First-principles data

ZrSiSe4 (P-4m2, no. 115), under an applied pressure of 4 GPa; GGA-PBEsol; relative change in volume ΔV/V0: -4.981 %
VFe (Pm-3m); CHGNet 0.3.0 (machine-learned potential); volume: 12.0 Å^3/atom; vs lab value: volume = 12.32 Å³/atom (diffraction)
RbCuFeF5 (Imma, no. 74); PBE+U; volume: 15.9 Å^3/atom
Rb2SBr3I3 (R3m), +1.5% shear strain between [0001] and [1-100]; PET-OMat-S+D3(BJ) (machine-learned potential); strain energy per atom: 0.153 meV/atom; shear stress component: 0.091 GPa
1T-SnSSe, under biaxial strain of +1.5% in the (0001) plane; GW (G₀W₀@LDA); calculated Eg^dir: 1.459 eV
ordered Hf0.25Zr0.75C (C2/m, no. 12); revPBE; DOS within ~0.2 eV of EF: 0.146 states/eV per atom
Ga3AlAs4 (I-42m); PBEsol+D3; frequency of the lowest Γ-point optical mode (negative values denote imaginary frequencies): 73.62 cm⁻¹
Hf3NiSi4 (Pm, no. 6); GGA-PBEsol; formation energy per atom: -0.64 eV/atom